DFT results

At the DFT-r2SCAN level, Mg4PoSe3 in P-6m2 shows a cell volume per atom of 22.6 Å3/atom. At the DFT-PBEsol level, rhombohedral TaInMg2O6 in R3, rhombohedral shows a cell volume per atom of 11.2 Å3/atom. At the DFT-r2SCAN level, monoclinic SnIr2Ca2 in C2/c, monoclinic shows a cell volume per atom of 22.4 Å3/atom. At the r²SCANh level, rhombohedral Sn16Zn15GeO48 in R3, rhombohedral shows a cell volume per atom of 11.2 Å3/atom. According to r²SCAN+rVV10, monoclinic Sn4Sc4Ag5Li7O20 in C2/m, monoclinic has a cell volume per atom of 11.7 Å3/atom. At the B3LYP level, monoclinic Sn5Hf18PdO48 in C2, monoclinic shows a cell volume per atom of 12.4 Å3/atom. According to r²SCAN+rVV10, molybdic oxide-II in P21/m, monoclinic has a cell volume per atom of 12.3 Å3/atom. As measured, MoO3 (Pnma) has a volume of 12.68 Å³/atom (diffraction). According to DFT-r2SCAN, tetragonal Be3ZnO4 in I-42m, tetragonal has a cell volume per atom of 8.0 Å3/atom.